GGA-PBE run on RbMnTe2 in I-4m2 finished: average volume per atom = 35.5 A^3/atom
r²SCAN+rVV10 run on Nd2MgMo2O10 in P21/c finished: average volume per atom = 12.4 A^3/atom
r²SCAN run on ReNF in Pca21, NSP calculation finished: average volume per atom = 11.4 A^3/atom
r²SCAN+rVV10 run on PbLaO2Cl in Cmcm finished: average volume per atom = 19.7 A^3/atom
r²SCAN run on RbNa2Mn3P3 in P4/nmm finished: average volume per atom = 21.4 A^3/atom
r²SCAN run on CaAuSb in P63mc finished: average volume per atom = 25.1 A^3/atom [measured: CaAuSb (P63/mmc): volume = 23.85 Å³/atom (diffraction)]
r²SCAN run on W9B4P4 in P-4m2, no spin finished: average volume per atom = 12.6 A^3/atom
r²SCAN+rVV10 run on Nb3TeSe2Cl3 in Cm finished: average volume per atom = 22.1 A^3/atom